Computed values

AsBrCaCd [#187] by DFT-PBEsol (remark: without LO-TO splitting) -> top optical phonon 227 cm⁻¹
Zn3Zr [#221] by SevenNet-0 (machine-learned potential) -> volume 17 Å³ per atom
Fe2CrO4 [Imma] by PBE+U -> net moment 0.6 μB per atom [lab value: Fe2CrO4 (Fd-3m): saturation moment per atom 0.286 μB]
CrNbO4 (chromium niobate) [#119], under biaxial strain of -0.5% in the (110) plane by DFT-PBEsol (remark: doubtful: differences from other cells or methods may come from unequal k-meshes, smearings or other settings) -> largest spin moment on one atom 2.313 μB
AlGaIn2S6 [#146] by DFT-PBEsol (remark: without LO-TO splitting) -> top optical phonon 359 cm⁻¹
N3NbTaV [#156] by DFT-PBE (remark: doubtful: it includes the strain energy of another functional's geometry) -> energy of formation -1.1 eV per atom
LuO7ScSi2 [#5] by SevenNet-0 (machine-learned potential) -> energy of formation -3.3 eV per atom
CoCu4 [#2] by DFT-r2SCAN (remark: doubtful: it includes the strain energy of another functional's geometry) -> energy of formation 0.1 eV per atom
Ga4AlPAs4 [Cm], +0.75% biaxial strain in the (001) plane by DFT-PBEsol -> longest distance from Al to its first shell of neighbours 2.458 Å, strain normal to the (001) plane -0.553 %
MoS4Ti [#6] by r2SCAN+rVV10 -> density of states within about 0.2 eV of the Fermi level 0.519 states/eV per atom
Ag3BO3 (silver orthoborate) [#167] by PET-OMAD-S (machine-learned potential) (remark: doubtful: it relaxed to a cell whose proportions differ from the given one's by over 8%) -> volume 13 Å³ per atom [lab value: volume 13.59 Å³/atom (diffraction)]
Al2CuRu [#67], uniaxial strain ∥ [100]: +2.4% by DFT-r2SCAN -> longest distance from Cu to its first shell of neighbours 2.883 Å, mean transverse strain -0.508 %